Calculated properties

AsSCl (space group P-1), on the lattice of AsSBr | rVV10 | computed smallest valence-to-conduction band gap at the same k-point: 2.019 eV
CoNiZrSi2 (space group F222) | HSE06 | computed energy band gap: 0.00 eV
Zr3Ir2Cu (space group P4/mmm) | SevenNet-0 (machine-learned potential) | lowest optical-branch frequency at the BZ center (negative for an imaginary mode): 36.29 cm^-1
Be2HgZn2Te5 (space group I-4m2) | PET-MAD-S 1.6+D3(BJ) (machine-learned potential) | G_Hill: 26.81 GPa | Young's modulus (Voigt–Reuss–Hill average): 68.37 GPa | C11: 91.17 GPa | C12: 20.08 GPa | C13: 39.19 GPa | C33: 77.18 GPa
Re2S2SeTe, sheet | WC | computed energy band gap: 0.00 eV
RbAlS2 (space group P42/m) | TASK | directionally averaged hole effective mass (harmonic mean): 1.695 m₀ | median energy of optical excitations: 9.447 eV
PdO2F5 (space group P1), +1.2% uniaxial strain along [001] | r2SCAN+D3(BJ) | distance from fluorine to the furthest atom in its first coordination sphere: 2.116 Å | mean transverse strain ε_trans: -0.461 %
L12 CoNi3 | PET-OMat-S (machine-learned potential) (remark: doubtful: the cell is unstable against strain in DFT) | vL (polycrystal): 5.908 km s⁻¹ | transverse acoustic velocity vT in polycrystalline form: 3.235 km s⁻¹ | Debye temperature from elastic constants: 485.9 K
Co4Ni3Ga (space group I4/mmm), -1% biaxial strain in the (001) plane | PBEsol | volume per atom: 10.6 Å³/atom
CO2-III (space group Cmce), +2.4% uniaxial strain along [100], other dimensions held | PBEsol+D3 | directionally averaged hole effective mass (harmonic mean): 2.721 m₀
NiSi (space group Pmmn) | r2SCAN | volume per atom: 11.3 Å³/atom; vs observed: NiSi (Pnma): volume = 12.10 Å³/atom (diffraction)
ScCu4Sn (space group F-43m) | HSE12 | mean density of states in a window of roughly ±0.2 eV centred on EF: 0.502 states/eV per atom
HfZrTi2Si8 (space group Pm) | PBEsol | mean density of states in a window of roughly ±0.4 eV centred on EF: 0.282 states/eV per atom
Mn7Co (space group I4/mmm) | SevenNet-0 (machine-learned potential) | C44: 92.37 GPa | νH: 0.398 | vL (polycrystal): 6.127 km s⁻¹ | transverse acoustic velocity vT in polycrystalline form: 2.522 km s⁻¹ | Debye temperature from elastic constants: 384.6 K
Nb3TiC2Ge2 (space group P3m1) | PBEsol (remark: without LO-TO splitting) | maximum zone-center phonon frequency (no LO-TO splitting): 650 cm^-1
InGa2AlP4 (space group P-42m) | HSE06 | C33: 130.7 GPa | C44: 62.51 GPa | νH: 0.254 | empirical-model Hv: 7.386 GPa | vL (polycrystal): 6.173 km s⁻¹ | transverse acoustic velocity vT in polycrystalline form: 3.545 km s⁻¹
SiC (space group P3m1), applied [11-20]–[0001] shear of +2.25% | GFN1-xTB (tight binding) | directionally averaged hole effective mass (harmonic mean): 0.917 m₀ | strain energy Es: 2.060 meV per atom | shear stress τ: 2.595 GPa; vs observed: unstrained SiC (phase not stated): hole mass = 1 m_e
CoFe7 (space group Fm-3m) | PBEsol+SOC (remark: doubtful) | mean density of states in a window of roughly ±0.2 eV centred on EF: 1.499 states/eV per atom | highest spin moment of any atom: 1.604 Bohr magnetons | maximum on-site orbital magnetic moment (absolute value): 0.046 Bohr magnetons
ErZrCo2 (space group P4/mmm) | MACE-MPA-0 (machine-learned potential) | volume per atom: 17.2 Å³/atom
Ti3Pt2NiSi3 (space group P3m1) | WC | computed energy band gap: 0.90 eV
FePtNi4 (space group C2/m) | r2SCAN | magnetic moment: 1.04 μ_B/atom
Co3Ni4 (space group I4/mmm), +2.4% uniaxial deformation along [001], cell otherwise fixed | r2SCAN | mean density of states in a window of roughly ±0.2 eV centred on EF: 0.923 states/eV per atom | spin polarization near the Fermi level: -72.21 % | highest spin moment of any atom: 1.940 Bohr magnetons
W2Ir3Co3 (space group P-6m2) | MS0 | magnetic moment: 0.47 μ_B/atom
K3AsP2 (space group C2/c) | WC | electron band mass: 2.06 m₀